Calculations on Nb₄WMo₃ (P4/mmm, no. 123) with PET-MAD-S 1.6 (machine-learned potential) yield a V/N of 16.9 Å³ per atom.
Calculations on ScAuSn (Pnma) with DFT (r2SCAN) yield a ρ_calc of 9.456 g/cc, an average nearest-neighbor distance ⟨d_NN⟩ of 2.805 angstrom, a lattice parameter a of 6.937 angstrom, a b-axis lattice constant of 4.517 angstrom, a unit-cell edge length c of 8.083 angstrom and a shortest distance between gold and a neighbouring atom of 2.688 angstrom.
Calculations on TiNb₁₅ (Pm3̄m, no. 221) (+1.6% biaxial strain in the (110) plane) with DFT (PBEsol) yield a D(E) averaged from about 0.4 eV below to about 0.4 eV above E_F of 1.414 states/eV per atom, a ΔE vs. the undeformed cell of 3.019 meV per atom and an average in-plane normal stress (+ tensile, − compressive) of 1.780 GPa.
With BEEF-vdW, we obtain for Mo₅Ni₂ (C2/m, no. 12) a calculated band gap E_g of 0.00 eV.
Calculations on WC (P2₁3, no. 198) with DFT (PBEsol) yield a V/N of 10.4 Å³ per atom. When WC (P-6m2) is measured, the volume is 10.38 Å³/atom (diffraction).
Calculations on MgCd₂Zn₂O₅ (I4̄m2, no. 119) (+1.6% biaxial strain in the (001) plane, other dimensions held) with DFT (PBEsol) yield a median optical transition energy of 3.776 eV, a ΔE vs. the undeformed cell of 4.846 meV per atom and an average in-plane normal stress (+ tensile, − compressive) of 3.756 GPa.
Calculations on Be₂GeSiAs₄ (P1, no. 1) with PET-OMAD-S (machine-learned potential) yield a G_VRH of 47.56 GPa, a VRH Young's modulus of 117.0 GPa, a maximum zone-centre phonon frequency ω_max of the modelled cell of 578.7 cm-1, an E − E(I4̄ ordering) of 25.53 meV per atom, a Poisson's ratio (Hill) of 0.230 and an isotropic aggregate V_P of 5.479 km s⁻¹.
With optPBE-vdW, we obtain for PtSnSe₃ (P1, no. 1) (P1 order) (remark: doubtful: it includes the strain energy of another functional's geometry) an E − E(C2/m ordering) of 107.9 meV per atom.